Q: What does DFT-HSE06 give for the (001) surface of Ti2As [Pnma] (film thickness 12.2 Å) (remark: doubtful: it includes the strain energy of another functional's geometry)?
A: The surface energy is 1.86 J/m2.

Q: What does DFT-PBEsol give for Ba3In2As3P [Cm]?
A: The density of states within about 0.4 eV of the Fermi level is 0.128 states/eV per atom and the energy of mixing from Ba3In2As4 and Ba3In2P4 in the C2/m structure is 11.97 meV/atom.

Task: estimate the DFT (LDA) result for the neutral point defect Sb_P (site 1 of 4) in Ga6P4AsSb [Pm] (24-atom host supercell, chemical potentials taken from the elemental phases).
Answer: defect formation energy 0.81 eV

In the lab, Bi2Fe4O9 (Pbam) shows an ordered moment of 3.73 μB (single crystal, for Fe, 15 K, single-crystal neutron diffraction).
Q: What does DFT-PBEsol give for Bi2Fe4O9 [Pbam] (remark: not the ground state)?
A: The density of states within about 0.4 eV of the Fermi level is 0.585 states/eV per atom, the spin polarisation near the Fermi level is -61.74 % and the largest spin moment on one atom is 3.446 μB.

Task: estimate the HSE12s result for a (100) film of Ta2WB2 (about 12 Å thick (on the ordered crystal's own axes), with Nb for the outermost Ta).
Answer: work function 4.04 eV

Task: estimate the DFT-r2SCAN result for the (101) surface of tungsten digermanide (WGe2) [I4/mmm] (film thickness 15.3 Å).
Answer: density of states within about 0.2 eV of the Fermi level 0.379 states/eV per atom

Q: What does DFT-PBEsol give for the neutral point defect C_i in Mn7P4 [P-6m2] (33-atom supercell)?
A: The largest shift of a host atom is 0.508 Å.

Task: estimate the r2SCAN+rVV10 result for the (110) surface of Ca4FeO5 [I4/m] (film thickness 10.4 Å).
Answer: density of states within about 0.2 eV of the Fermi level 0.155 states/eV per atom and spin polarisation near the Fermi level -59.82 %